Simulation summary

HSE06 hybrid DFT gives orthorhombic AlPt (Pnma) an E_f of -1.12 eV per atom. In experiments on AlPt (P213), the formation enthalpy is -199.9 kJ/mol (quoted from the de Boer and Pretorius compilations).
SCAN+rVV10 predicts that tetragonal In2Zn3PdZr2 (P-4m2) (remark: doubtful: it includes the strain energy of another functional's geometry) has an E_f of -0.33 eV per atom.